First-principles data

At the PBEsol level, a neutral Ga vacancy in GaAlNP (P3m1) (36-atom cell) (remark: doubtful: the moment doesn't fit the electron count, so bands are partly filled on this k-mesh) shows a total magnetic moment per cell of 0.768 μB and a largest atomic spin magnetic moment of 0.066 μB.
According to MS2, Nb2Pt2SSe7 (Pm) has a calculated band-gap energy of 0.0 eV.
At the WC level, a (100)-oriented In4GaSb5 surface (Imm2) (4.6 Å slab) (remark: doubtful: it includes the strain energy of another functional's geometry) shows a specific surface energy of 0.4 J/m^2.
According to PBEsol, a (110) slab of MgO (magnesia) (8.9 Å slab) has a specific surface energy of 2.3 J/m^2. In experiments on MgO (Fm-3m), the surface energy is 1.2 J/m² (single crystal, solid-vapour).
At the PBEsol level, a (110)-oriented B2 NiMn surface (8.1 Å slab) shows a D(E) averaged from about 0.2 eV below to about 0.2 eV above EF of 0.677 states/eV per atom, a spin polarisation of the electronic states near the Fermi level of -14.13 % and a largest atomic spin magnetic moment of 3.562 μB.
According to PBEsol, AlB2-type chromium diboride has an atomic volume of 7 Å^3/atom. Experiment gives it a volume of 7.82 Å³/atom (diffraction).
At the PBE level, β-diniobium nitride (P-31m) shows a D(E) averaged from about 0.4 eV below to about 0.4 eV above EF of 0.412 states/eV per atom.
According to r2SCAN+D3(BJ), a 2D form of PdPtSTe (R3m) (1L nanosheet) has an E_f of -0.1 eV/atom.
According to vdW-DF-C09, a (001)-oriented HfZr4N5 surface (I4/m) (9.1 Å slab) (remark: doubtful: it includes the strain energy of another functional's geometry) has a specific surface energy of 2.0 J/m^2.
At the r2SCAN level, a (100)-oriented NiZnAl4 surface (I422) (9.1 Å slab) shows a work function Φ of 4.2 eV.
According to MACE-MPA-0 (machine-learned potential), HfZrTi2O8 (Pm) (remark: doubtful) has a Debye temperature ΘD from the average sound velocity of 337.6 K.
At the LDA level, a neutral Vac(N) center (site 6 of 8) in Ge5SiN8 (Pm) (calculated in a cell of 28 atoms) (remark: doubtful) shows a total magnetic moment per cell of 0.002 μB and a largest atomic spin magnetic moment of 0.000 μB.
At the PBE level, a neutral Vac(In) center in AlIn2GaO6 (P-6m2) (40-atom supercell, referenced to the pure elements) shows an E_f of 8.4 eV.
At the HSE06+D3(BJ) level, a neutral Li(i) center in LiBr (lithium bromide) (P6_3/mmc) (calculated in a cell of 48 atoms) shows a calculated widest gap in the density of states around EF of 5.755 eV, a calculated gap between the highest occupied and lowest unoccupied levels of 0.000 eV, a total magnetic moment per cell of 1 μB and a largest atomic spin magnetic moment of 0.006 μB. As measured, undoped LiBr (NaCl structure, Fm-3m) has a band gap of 7.6 eV.
At the rSCAN level, a (110)-oriented RbNaHI surface (P4mm) (12.3 Å slab) (remark: doubtful: it includes the strain energy of another functional's geometry) shows a specific surface energy of 0.1 J/m^2.
At the PBEsol level, N substituting for O (site 4 of 4) in TaNbV2O10 (P4) (1 in 20) shows an a-axis length of 6.793 Å, a lattice parameter c of 4.035 Å, an average distance from the dopant atom to the nearest neighboring atom of 1.873 Å and a ΔV/V (per-atom volumes) of 0.830 %.
According to r2SCAN, a (100)-oriented NbMo2 surface (Fmmm) (6.3 Å slab) has a work function Φ of 3.7 eV.
According to rigid-ion Morse (force field), SnSiO4 (C2) has a Debye temperature ΘD from the average sound velocity of 295.8 K.
According to PBE+D3(BJ), In3Sb3SeTe8 (Cm) has an average nearest-neighbor distance around Te (CN = 3) of 3.007 Å.
According to r2SCAN, a neutral Vac(C) center (site 2 of 5) in C5Si (P3m1) (Si-rich limit, 54-atom supercell under +0.75% (0001) biaxial strain ({111} of the parent cubic lattice)) (remark: doubtful: it includes the strain energy of another functional's geometry) has an E_f of 1.1 eV.
At the LDA level, rock-salt MnO (Fm-3m) (remark: not the ground state) shows a net spin moment of 2.2 μ_B/atom.
At the PBEsol level, a (110)-oriented LuNiZnIn surface (F-43m) (6.9 Å slab) shows an average distance from each atom to its closest neighbor of 2.664 Å, a slab thickness d between the centres of the outermost atoms of 5.474 Å and a minimum distance between any two atoms of 2.595 Å.
According to PBEsol, a neutral Mg vacancy (site 2 of 4) in MgS (P63mc) (48-atom cell, Mg-rich) has an E_f of 6.2 eV.
According to optB88-vdW, InBN2 (Cm) has an atomic volume of 10 Å^3/atom.